Calculated properties

## ordered CdS0.5Se0.5 [P3m1, No. 156], on the lattice of Hg2SSe
DFT-LDA results
Poisson's ratio (Hill): 0.357
speed of sound (longitudinal, polycrystalline): 3.855 km s⁻¹
S-wave velocity of the polycrystalline material: 1.818 km s⁻¹
Debye temperature derived from elastic moduli: 204.1 K

## zinc-blende GaP [F-43m]
DFT (PBE) results
Poisson's ratio (Hill): 0.221
Vickers hardness (empirical model): 7.743 GPa
speed of sound (longitudinal, polycrystalline): 5.969 km s⁻¹
S-wave velocity of the polycrystalline material: 3.574 km s⁻¹
Debye temperature derived from elastic moduli: 427.9 K
expt.: Poisson's ratio = 0.244 (isotropic average of measured elastic constants), Knoop hardness = 9.45 GPa (25 g load, varies by ±1550 MPa with indenter orientation), longitudinal speed of sound = 6.32 km/s (298 K), transverse speed of sound = 3.75 km/s, Debye temperature = 446 K (300 K)

## cubic NbSrO3
DFT (PBE) results
Poisson's ratio (Hill): 0.290
speed of sound (longitudinal, polycrystalline): 7.105 km s⁻¹
S-wave velocity of the polycrystalline material: 3.863 km s⁻¹
Debye temperature derived from elastic moduli: 540.9 K

## diamond (carbon)
DFT (r2SCAN) results
Poisson's ratio (Hill): 0.068
Vickers hardness (empirical model): 83.30 GPa
speed of sound (longitudinal, polycrystalline): 18.32 km s⁻¹
S-wave velocity of the polycrystalline material: 12.47 km s⁻¹
Debye temperature derived from elastic moduli: 2276 K
expt.: Poisson's ratio = 0.07 (diamond, indenter), Knoop hardness = 7000 kgf/mm² (diamond, natural), longitudinal speed of sound = 18200 m/s, or 18.2 km/s (diamond, natural diamond), transverse speed of sound = 12.8 km/s (diamond), Debye temperature = 1860 K (diamond, approximate)

## antiperovskite GaCr3N [Pm-3m, No. 221]
DFT (PBEsol) results
Poisson's ratio (Hill): 0.291
speed of sound (longitudinal, polycrystalline): 7.640 km s⁻¹
S-wave velocity of the polycrystalline material: 4.145 km s⁻¹
Debye temperature derived from elastic moduli: 623.4 K

## α-Sn [Fd-3m]
DFT (PBEsol) results
Poisson's ratio (Hill): 0.279
Vickers hardness (empirical model): 3.282 GPa
speed of sound (longitudinal, polycrystalline): 3.550 km s⁻¹
S-wave velocity of the polycrystalline material: 1.967 km s⁻¹
Debye temperature derived from elastic moduli: 199.3 K
expt.: Debye temperature = 210 K (gray, calorimetric, low-temperature limit); Sn (I41/amd): Vickers hardness = 7.2 kgf/mm² (polycrystal, 99.8% Sn, cast), longitudinal speed of sound = 3.3 km/s (isotropic), transverse speed of sound = 1.67 km/s (polycrystal, 295 K); Sn (beta (white tin), I41/amd): Poisson's ratio = 0.33

## cubic perovskite caesium tin bromide
vdW-DF-cx results
Poisson's ratio (Hill): 0.303
speed of sound (longitudinal, polycrystalline): 2.937 km s⁻¹
S-wave velocity of the polycrystalline material: 1.561 km s⁻¹
Debye temperature derived from elastic moduli: 152.0 K

## fcc copper
EAM (force field) results
Poisson's ratio (Hill): 0.344
speed of sound (longitudinal, polycrystalline): 4.753 km s⁻¹
S-wave velocity of the polycrystalline material: 2.317 km s⁻¹
Debye temperature derived from elastic moduli: 340.3 K
expt.: Poisson's ratio = 0.35 (annealed), longitudinal speed of sound = 4.62 km/s (ultrasonic), transverse speed of sound = 2.26 km/s (293 K, isotropic solid), Debye temperature = 342 K (from elastic constants)

## rock-salt indium monoantimonide [Fm-3m, No. 225]
DFT (PBE) results
Poisson's ratio (Hill): 0.368
expt.: InSb (F-43m): Poisson's ratio = 0.298 (isotropic average of measured elastic constants)

## cubic cesium cadmium trichloride [Pm-3m, No. 221]
DFT (PBEsol) results
Poisson's ratio (Hill): 0.302
speed of sound (longitudinal, polycrystalline): 3.736 km s⁻¹
S-wave velocity of the polycrystalline material: 1.988 km s⁻¹
Debye temperature derived from elastic moduli: 217.5 K

## ordered Sn0.5Si0.5O2 [F-43m, No. 216]
PBEsol+U results
Poisson's ratio (Hill): 0.406
speed of sound (longitudinal, polycrystalline): 7.318 km s⁻¹
S-wave velocity of the polycrystalline material: 2.917 km s⁻¹
Debye temperature derived from elastic moduli: 349.2 K

## cubic dimagnesium stannide
DFT (PBEsol) results
Poisson's ratio (Hill): 0.231
speed of sound (longitudinal, polycrystalline): 4.768 km s⁻¹
S-wave velocity of the polycrystalline material: 2.820 km s⁻¹
Debye temperature derived from elastic moduli: 315.8 K
expt.: Debye temperature = 340 K (from elastic constants, from measured elastic constants)

## L12 PtPd3
rev-vdW-DF2 results
Poisson's ratio (Hill): 0.386
speed of sound (longitudinal, polycrystalline): 4.396 km s⁻¹
S-wave velocity of the polycrystalline material: 1.892 km s⁻¹
Debye temperature derived from elastic moduli: 258.1 K

## cubic perovskite sodium metaantimonate
DFT (r2SCAN) results
Poisson's ratio (Hill): 0.228
speed of sound (longitudinal, polycrystalline): 7.961 km s⁻¹
S-wave velocity of the polycrystalline material: 4.727 km s⁻¹
Debye temperature derived from elastic moduli: 683.2 K

## vacancy-ordered double perovskite cesium hexaiodohafnate
DFT (r2SCAN) results
Poisson's ratio (Hill): 0.263
speed of sound (longitudinal, polycrystalline): 1.905 km s⁻¹
S-wave velocity of the polycrystalline material: 1.080 km s⁻¹
Debye temperature derived from elastic moduli: 100.0 K

## cubic strontium titanium trioxide
DFT-LDA results
Poisson's ratio (Hill): 0.236
speed of sound (longitudinal, polycrystalline): 8.398 km s⁻¹
S-wave velocity of the polycrystalline material: 4.938 km s⁻¹
Debye temperature derived from elastic moduli: 721.2 K
expt.: Poisson's ratio = 0.23, longitudinal speed of sound = 8.029 km/s (perovskite, cubic, 298 K, Hill average of single-crystal constants, ultrasonic pulse), transverse speed of sound = 4.78 km/s (perovskite structure, polycrystal), Debye temperature = 689.6 K (perovskite, cubic, 298 K, from elastic constants, Hill average of single-crystal constants, ultrasonic pulse)

## Ag2Mg [Fd-3m, No. 227]
DFT (PBEsol) results
Poisson's ratio (Hill): 0.342
speed of sound (longitudinal, polycrystalline): 4.192 km s⁻¹
S-wave velocity of the polycrystalline material: 2.053 km s⁻¹
Debye temperature derived from elastic moduli: 258.3 K

## caesium hydride [Pm-3m, No. 221]
PBE+D3(BJ) results
Poisson's ratio (Hill): 0.206
speed of sound (longitudinal, polycrystalline): 2.572 km s⁻¹
S-wave velocity of the polycrystalline material: 1.566 km s⁻¹
Debye temperature derived from elastic moduli: 171.2 K

## cuprite (red copper oxide)
DFT (r2SCAN) results
Poisson's ratio (Hill): 0.476
speed of sound (longitudinal, polycrystalline): 4.662 km s⁻¹
S-wave velocity of the polycrystalline material: 0.989 km s⁻¹
Debye temperature derived from elastic moduli: 143.6 K
expt.: Poisson's ratio = 0.455 (Cu2O type, Hill average from single-crystal elastic constants, ultrasonic pulse), longitudinal speed of sound = 4.5 km/s (single crystal), Debye temperature = 181 K (from elastic constants)

## δ-niobium(III) nitride
DFT (r2SCAN) results
Poisson's ratio (Hill): 0.327
speed of sound (longitudinal, polycrystalline): 7.736 km s⁻¹
S-wave velocity of the polycrystalline material: 3.925 km s⁻¹
Debye temperature derived from elastic moduli: 593.9 K
expt.: Poisson's ratio = 0.26 (sound velocity), Debye temperature = 363 K (calorimetric, heat capacity); NbN (hexagonal epsilon-NbN, P63/mmc): longitudinal speed of sound = 8.77 km/s (ceramic, 300 K, ultrasonic interferometry), transverse speed of sound = 4.91 km/s (ceramic, 300 K, ultrasonic interferometry)

## zinc-blende gallium(III) antimonide
r²SCAN+rVV10 results
Poisson's ratio (Hill): 0.257
Vickers hardness (empirical model): 4.744 GPa
speed of sound (longitudinal, polycrystalline): 4.150 km s⁻¹
S-wave velocity of the polycrystalline material: 2.375 km s⁻¹
Debye temperature derived from elastic moduli: 257.1 K
expt.: Poisson's ratio = 0.248 (isotropic average of measured elastic constants), Knoop hardness = 450 kgf/mm², or 4.41 GPa (300 K), longitudinal speed of sound = 4.3 km/s, transverse speed of sound = 2.52 km/s, Debye temperature = 266 K (zincblende, 300 K)

## ReO3-type aluminium trifluoride
DFT (PBE) results
Poisson's ratio (Hill): 0.244
speed of sound (longitudinal, polycrystalline): 8.800 km s⁻¹
S-wave velocity of the polycrystalline material: 5.120 km s⁻¹
Debye temperature derived from elastic moduli: 735.8 K

## 3C-germanium carbide
PBEsol+D3 results
Poisson's ratio (Hill): 0.190
Vickers hardness (empirical model): 23.02 GPa
speed of sound (longitudinal, polycrystalline): 8.218 km s⁻¹
S-wave velocity of the polycrystalline material: 5.086 km s⁻¹
Debye temperature derived from elastic moduli: 730.9 K

## NiAg3 [Pm-3m]
DFT (PBE) results
Poisson's ratio (Hill): 0.377
speed of sound (longitudinal, polycrystalline): 3.896 km s⁻¹
S-wave velocity of the polycrystalline material: 1.732 km s⁻¹
Debye temperature derived from elastic moduli: 230.2 K

## L12 CdPt3
DFT (PBEsol) results
Poisson's ratio (Hill): 0.370
speed of sound (longitudinal, polycrystalline): 4.113 km s⁻¹
S-wave velocity of the polycrystalline material: 1.867 km s⁻¹
Debye temperature derived from elastic moduli: 249.9 K

## ordered Na0.5Rb0.5Au [Fm-3m, No. 225]
DFT (PBEsol) results
Poisson's ratio (Hill): 0.450
speed of sound (longitudinal, polycrystalline): 2.190 km s⁻¹
S-wave velocity of the polycrystalline material: 0.661 km s⁻¹
Debye temperature derived from elastic moduli: 75.66 K

## zirconium(IV) silicate [F-43m, No. 216]
DFT (PBE) results
Poisson's ratio (Hill): 0.408
speed of sound (longitudinal, polycrystalline): 7.783 km s⁻¹
S-wave velocity of the polycrystalline material: 3.072 km s⁻¹
Debye temperature derived from elastic moduli: 361.0 K
expt.: ZrSiO4 (zircon, I41/amd): Poisson's ratio = 0.25 (298 K); ZrSiO4 (zircon, metamict): longitudinal speed of sound = 8.308 km/s (single crystal, 298 K, metamict (radiation-damaged), Hill average from single-crystal elastic constants, ultrasonic pulse), transverse speed of sound = 4.479 km/s (single crystal, 298 K, metamict (radiation-damaged), Hill average from single-crystal elastic constants, ultrasonic pulse), Debye temperature = 607.5 K (single crystal, 298 K, from elastic constants, metamict (radiation-damaged), another sample, Hill average, ultrasonic pulse)

## TaBaSbO6 [F-43m, No. 216]
DFT (PBEsol) results
Poisson's ratio (Hill): 0.245
speed of sound (longitudinal, polycrystalline): 7.048 km s⁻¹
S-wave velocity of the polycrystalline material: 4.093 km s⁻¹
Debye temperature derived from elastic moduli: 562.0 K

## pyrite-type palladium diselenide, started as Pbca
r²SCAN+rVV10 results
Poisson's ratio (Hill): 0.411
speed of sound (longitudinal, polycrystalline): 4.086 km s⁻¹
S-wave velocity of the polycrystalline material: 1.592 km s⁻¹
Debye temperature derived from elastic moduli: 198.2 K

## rock-salt hafnium(IV) carbide [Fm-3m, No. 225]
DFT (r2SCAN) results
Poisson's ratio (Hill): 0.190
speed of sound (longitudinal, polycrystalline): 6.375 km s⁻¹
S-wave velocity of the polycrystalline material: 3.942 km s⁻¹
Debye temperature derived from elastic moduli: 558.7 K
expt.: Poisson's ratio = 0.18 (298 K), Debye temperature = 549 K (calorimetric, per gram-atom of alloy, low-temperature heat capacity)

## NiNa2F6 [Fm-3m, No. 225]
DFT (PBEsol) results
Poisson's ratio (Hill): 0.289
speed of sound (longitudinal, polycrystalline): 4.116 km s⁻¹
S-wave velocity of the polycrystalline material: 2.241 km s⁻¹
Debye temperature derived from elastic moduli: 327.3 K

## elemental silicon-I
DFT (PBEsol) results
Poisson's ratio (Hill): 0.225
Vickers hardness (empirical model): 9.328 GPa
speed of sound (longitudinal, polycrystalline): 8.695 km s⁻¹
S-wave velocity of the polycrystalline material: 5.181 km s⁻¹
Debye temperature derived from elastic moduli: 626.3 K
expt.: Poisson's ratio = 0.28 (cubic), Knoop hardness = 1150 kgf/mm² (cubic, 298 K), longitudinal speed of sound = 9.05 km/s, transverse speed of sound = 5.344 km/s (cubic, 0 K), Debye temperature = 640 K (bulk value)